At the HSE06@PBE level, the (100) surface of GeSiO4 [Pmn21] (7.0 Å film) shows a calculated smallest direct gap of 2.909 eV.
At the HSE06@PBE level, a (001)-oriented surface of B1 RbCl (9.8 Å slab) shows a calculated smallest direct gap of 6.050 eV. In experiments on bulk RbCl (NaCl type, Fm-3m), the band gap is 8.2 eV.
According to PBEsol, a (11-20)-oriented surface of SnSi3C4 [P3m1] (8.0 Å slab) has a calculated smallest direct gap of 0.377 eV.
At the HSE06@PBE level, the (110) surface of Si2N2O [Cmc21] (18.8 Å film) shows a calculated smallest direct gap of 5.486 eV.
At the PBE level, the (100) surface of Al3B2P5 [Imm2] (5.4 Å film) (remark: doubtful: the gap is so narrow that the bands may be crossed or inverted) shows a calculated smallest direct gap of 0.121 eV.
According to PBE, the (11-20) surface of BeGeAs2 [R3m] (9.7 Å film) has a calculated smallest direct gap of 0.221 eV.
At the PBEsol level, a (11-20)-oriented surface of CdSiN2 [R3m] (9.4 Å slab) shows a calculated smallest direct gap of 0.436 eV.
According to HSE06, the (11-20) surface of MgZnPI [P3m1] (6.4 Å film) has a calculated smallest direct gap of 2.499 eV.
According to HSE06@PBE, a (11-20)-oriented surface of BiSb [R3m] (6.7 Å slab) has a calculated smallest direct gap of 0.885 eV.
According to r2SCAN, a (010)-oriented surface of PdLi2O2 [Immm] (7.6 Å slab) has a calculated smallest direct gap of 1.732 eV.
According to LDA, the (11-20) surface of KNaGe7 [P3m1] (9.4 Å film) (remark: doubtful: the gap is so narrow that the bands may be crossed or inverted) has a calculated smallest direct gap of 0.073 eV.
According to LDA, a (110)-oriented surface of zinc blende SiC (H-capped slab of thickness 6.1 Å) has a calculated smallest direct gap of 2.367 eV. In the lab, bulk SiC (cubic, F-43m) shows a smallest direct gap of 6.0 eV (300 K).
At the PBE level, Al2AsSb [P3m1] shows a calculated smallest direct gap of 0.326 eV.
According to HSE06@PBE, a sheet of BiSbTe3 [R3m] (3 layers) has a calculated smallest direct gap of 0.556 eV.
According to PBE, Cd2STe [R3m] (remark: doubtful: the gap is so narrow that the bands may be crossed or inverted) has a calculated smallest direct gap of 0.041 eV.
At the PBE0@PBE level, HfNCl [Pmmn] shows a calculated smallest direct gap of 4.014 eV. In the lab, HfNCl (R-3m) shows a smallest direct gap of 4.0 eV (powder, optical spectroscopy).